PET-MAD-S 1.6 (machine-learned potential) run on Ag₄CuAuN₂Te₈ in #81 finished: volume = 26.3 Å³/atom
r2SCAN+rVV10 run on Sc₃RhCo₂Ge₃ in #38 finished: volume = 15.4 Å³/atom
GGA-PBEsol run on La3InGe in Fmmm finished: volume = 28.6 Å³/atom
GGA-PBEsol run on K2CdSiTe4 in I-42m finished: volume = 31.8 Å³/atom
r²SCAN run on Nb₁₀MoWSn₄ in #121 finished: volume = 18.2 Å³/atom
PET-OMat-S (machine-learned potential) run on Mg2NbPd3 in P4/mmm finished: volume = 16.2 Å³/atom
r2SCAN+rVV10 run on NbSn2S6 in C2/m finished: volume = 22.3 Å³/atom
GGA-PBEsol run on YRhAu₂ in #139 finished: volume = 17.6 Å³/atom
GGA-PBEsol run on La₂Pd₃PtAgGa₃ in #8 finished: volume = 19.2 Å³/atom
MACE-MPA-0+D3(BJ) (machine-learned potential) run on wolframite-type ScTaO₄ in #13 finished: volume = 11.8 Å³/atom
r2SCAN+D3(BJ) run on Sn₂O₃ in #12 finished: volume = 15.8 Å³/atom
MACE-MPA-0+D3(BJ) (machine-learned potential) run on K4Si2As3P in Cm finished: volume = 28.0 Å³/atom
GGA-PBEsol run on Ru₄NiAl₅ in #123 finished: volume = 12.9 Å³/atom
r²SCAN run on mohite (Cu₂SnS₃) finished: volume = 20.0 Å³/atom [lab value: volume 20.06 Å³/atom (293 K, diffraction)]
r²SCAN run on Hf₂PdNi₃Al₂ in #156 finished: volume = 14.9 Å³/atom
r²SCAN run on HfZr₃S₆ in #12 finished: volume = 20.3 Å³/atom
r²SCAN run on CdSnO₃ in #167 finished: volume = 12.4 Å³/atom
r²SCAN run on HfAg5 in P4/mmm finished: volume = 18.0 Å³/atom
GGA-PBEsol run on α-quartz GeO₂ finished: volume = 13.6 Å³/atom [lab value: volume 13.54 Å³/atom (298 K, diffraction)]
r²SCAN run on Co3Pd in Pm-3m finished: volume = 12.0 Å³/atom
r2SCAN+D3(BJ) run on HfTaSSe₃ in #6 finished: volume = 22.7 Å³/atom
GGA-PBEsol run on PtAg₄Cu₃ in #47 finished: volume = 14.5 Å³/atom
HSE06 run on Y₆Ag₄AlGa in #12 finished: volume = 24.0 Å³/atom
SOGGA run on MgAg₂Al₂ in #2 finished: volume = 17.0 Å³/atom
r²SCAN run on Ag2HgGeO2Te2 in C2 finished: volume = 21.8 Å³/atom
r2SCAN+D3(BJ) run on SrPt₂GaGe in #129 finished: volume = 19.4 Å³/atom
PET-MAD-S 1.6 (machine-learned potential) run on Rb₄HfTe₄ in #121 finished: volume = 45.6 Å³/atom
rev-vdW-DF2 run on Sb2Te3 in C2/m finished: volume = 32.7 Å³/atom [lab value: Sb2Te3 (R-3m): volume 31.24 Å³/atom (diffraction)]
HSE06 run on SiGeC₂ in #8 finished: volume = 11.0 Å³/atom
r²SCAN run on Rh3GeBi2 in Cmc21 finished: volume = 19.0 Å³/atom
PET-OMat-S (machine-learned potential) run on LiBaGaP₂ in #12 finished: volume = 22.6 Å³/atom
PET-MAD-S 1.6+D3(BJ) (machine-learned potential) run on NaAlPH in #36 finished: volume = 16.9 Å³/atom